Simulation summary

FeNb2O6 [P4_2/mnm]; r2SCAN+U; maximum local magnetic moment 3.49 μB; magnetisation μ0M 0.00 T; energy of the lowest non-ferromagnetic order relative to the ferromagnetic state -3 meV per magnetic atom [experiment: FeNb2O6 (Pbcn): ordered moment = 3.87 μB (for Fe, 4.2 K)]
MnN [I4/mmm]; DFT-r2SCAN; maximum local magnetic moment 3.44 μB; magnetisation μ0M 0.00 T; magnitude of the spin polarisation of the Fermi-level density of states 0.00 %; energy of the lowest non-ferromagnetic order relative to the ferromagnetic state -168 meV per magnetic atom [experiment: MnN (theta-MnN, tetragonally distorted NaCl type, I4/mmm): ordered moment = 3.3 μB (for Mn, 300 K, neutron powder diffraction)]
Ti2MoSi [F-43m]; DFT-r2SCAN; maximum local magnetic moment 0.46 μB; magnetisation μ0M 0.04 T; magnitude of the spin polarisation of the Fermi-level density of states 20 %
Ba6N [Pnma]; r2SCAN+D3 (remark: the magnetic order is undecided); maximum local magnetic moment 0.06 μB; magnetisation μ0M 0.03 T; magnitude of the spin polarisation of the Fermi-level density of states 7 %